DFT results

In experiments on MoSeS (P3m1), the optical gap is 1.78 eV (film, 1 layer, 0 K, photoluminescence of the neutral exciton). With HSE06@PBE, we obtain for a 2D sheet of molybdenum sulfide selenide [C2/m] (1L nanosheet) a theoretical Eg of 2.1 eV.

Experimentally, In0.5Ga0.5N (alloy, wurtzite, P63mc) has a band gap of 1.75 eV (film, 295 K, optical absorption). Calculations on ordered In0.5Ga0.5N [P3m1] with GW (G0W0@PBE) yield a theoretical Eg of 0.9 eV.

Calculations on the (100) surface plane of ordered In0.25Ga0.25Al0.5N [I-4] (film thickness 9.2 Å) with HSE06@PBE yield a theoretical Eg of 1.4 eV.

With HSE06, we obtain for Fe4SbAs3S4 [P1] a theoretical Eg of 1.4 eV.

With HSE06@PBE, we obtain for ordered InSbSe1.5Te1.5 [Cm] a theoretical Eg of 0.5 eV.

In experiments on LiNbO3 (R3c), the band gap is 4.0 eV (approximate). With HSE06@PBE, we obtain for ferroelectric LiNbO3 [R3c] a theoretical Eg of 5.5 eV.

With B3LYP, we obtain for chromatite (calcium chromate) a theoretical Eg of 3.9 eV.

With HSE06, we obtain for cesium silver indium chloride double perovskite [Fm-3m] a theoretical Eg of 2.3 eV.

In experiments on bulk CsCl (Pm-3m), the band gap is 8.3 eV. Calculations on the (110) surface plane of cesium chloride [Pm-3m] (film thickness 8.4 Å) with PBE+D4 yield a theoretical Eg of 4.2 eV.

With PW91, we obtain for Al2AsSb [Pmn21] a theoretical Eg of 1.0 eV.

With r2SCAN, we obtain for the (010) surface plane of PbAu2BaO4 [C2/m] (film thickness 7.6 Å) a theoretical Eg of 0.3 eV.

In experiments on GaSb (P63mc), the band gap is 0.84 eV (nanostructure, monochromated valence EELS onset). With HSE06@PBE, we obtain for wurtzite gallium antimonide a theoretical Eg of 0.7 eV.

With LDA (VWN), we obtain for a film with its surfaces parallel to the (100) planes of AlGaLa (~13 Å thick, indexed on the ordered crystal's axes, outermost Al replaced by Sn) a theoretical Eg of 0.0 eV.

Experimentally, bulk HfO2 (phase not stated) has a band gap of 5.8 eV (approximate). Calculations on the (100) surface plane of t-hafnium oxide (film thickness 5.4 Å) with PBE yield a theoretical Eg of 2.6 eV.

With PBEsol, we obtain for the (001) surface plane of ordered Ta0.6Nb0.4 [C2/m] (film thickness 10.3 Å) a theoretical Eg of 0.0 eV.

With HSE06, we obtain for the (11-20) surface plane of ZnBeO2 [P3m1] (film thickness 4.5 Å) a theoretical Eg of 4.3 eV.

With optB88-vdW, we obtain for MoRe2O9 [P-3m1] a theoretical Eg of 0.0 eV.

With r2SCAN, we obtain for tetragonal yttrium oxychloride [P4/nmm] a theoretical Eg of 5.7 eV.

Calculations on the (100) surface of ZrFePdSi2 [I-4m2] (7.7 Å film) with PBE+rVV10L (remark: doubtful) yield a theoretical Eg of 0.0 eV.

Calculations on ordered NaCl0.6I0.4 [C2/m] with HSE06@PBE yield a theoretical Eg of 4.4 eV.

Calculations on BiSbTe3 [P21/m] with rVV10 yield a theoretical Eg of 0.2 eV.

With PBE, we obtain for the (110) surface plane of FeNi [P4/mmm] (film thickness 3.4 Å) a theoretical Eg of 0.0 eV.

Calculations on the (11-20) surface plane of ordered Mg0.5Zn0.5Te [P3m1] (film thickness 8.8 Å) with WC yield a theoretical Eg of 2.3 eV.

With HSE06, we obtain for a sheet of AgInI4 [P2/m] (1 layer) a theoretical Eg of 1.6 eV.